Simulation summary

ordered Rb0.2Na0.8I in C2/m, (010)-oriented surface, 6.9-Å-thick slab
functional: HSE06
calculated band-gap energy: 3.90 eV

ZrPd3 in I4/mmm
functional: LDA
DOS within ~0.4 eV of EF: 0.477 states/eV per atom

Pb5Sn2Se7 in C2/m, (001)-oriented surface, 9.5-Å-thick slab
functional: HISS
ionization potential (IP): 4.98 eV

ErPt2 in Fd-3m, Zr on the Er site (Zr_Er), 1/8 substitution
functional: r2SCAN
remark: not the ground state; doubtful
substitution energy: 1.42 eV

W4MoSi10 in C2/m, (100) surface, 8.3 Å film
functional: SCAN+rVV10
electron work function: 4.58 eV

Rh2O3(II)-type ferric oxide in Pbcn, Si on the O site (Si_O) (site 1 of 2), 1/24 substitution
functional: HISS
calculated largest Eg near the Fermi energy: 0.756 eV
calculated HOMO-LUMO gap: 0.756 eV
total spin magnetic moment of the cell: 70 Bohr magnetons
largest atomic spin magnetic moment: 4.228 Bohr magnetons
experiment: undoped Fe2O3 (hematite (alpha), R-3c): band gap 2.03 eV (powder, UV-vis diffuse reflectance)

YScGa in P4/nmm
functional: SOGGA
calculated band-gap energy: 0.00 eV

Y6AsP4Bi in C2/m
functional: PET-OMAD-S (machine-learned potential)
bulk modulus B0: 82 GPa

Zn6S5Se in C222
functional: HSE06
calculated largest Eg near the Fermi energy: 3.170 eV
calculated HOMO-LUMO gap: 3.170 eV

NbNi2 in I4/mmm, (001)-oriented surface, 15.6-Å-thick slab
functional: r2SCAN
E_surf: 2.61 J m⁻²

Ca4In3 in R-3
functional: r2SCAN+D3(BJ)
calculated band-gap energy: 0.00 eV

RuCo3Si4 in P4/mmm, neutral Co-site vacancy (V_Co) (site 1 of 2), 32-atom supercell
functional: r2SCAN
DOS within ~0.4 eV of EF: 0.320 states/eV per atom
spin polarization near the Fermi level: 16.71 %
total spin magnetic moment of the cell: 8.971 Bohr magnetons
largest atomic spin magnetic moment: 1.023 Bohr magnetons

ordered Ta1.5Nb0.5CN in P-6m2
functional: PBEsol
remark: without LO-TO splitting
top zone-centre optical mode: 690 cm-1

W2MoSe2S2Te2 in Cm
functional: HSE06+D3
ΔE_mix vs. Cm W2MoS4Te2 and Cm W2MoSe4Te2: 9.490 meV/atom

CaNi4Sn6 in I-42m
functional: PBEsol
DOS within ~0.4 eV of EF: 0.537 states/eV per atom
polycrystalline shear modulus in the Voigt-Reuss-Hill approximation: 27.54 GPa
isotropic Young's modulus in the Voigt–Reuss–Hill (VRH) scheme: 75.21 GPa
single-crystal elastic constant C11: 144.0 GPa
single-crystal elastic constant C12: 63.05 GPa
single-crystal elastic constant C13: 67.05 GPa

Hf6BGe2 in P31m, neutral Hf vacancy (11-fold site), 27-atom cell, from the pure elements
functional: optB86b-vdW
remark: doubtful: it includes the strain energy of another functional's geometry
E_f: 3.60 eV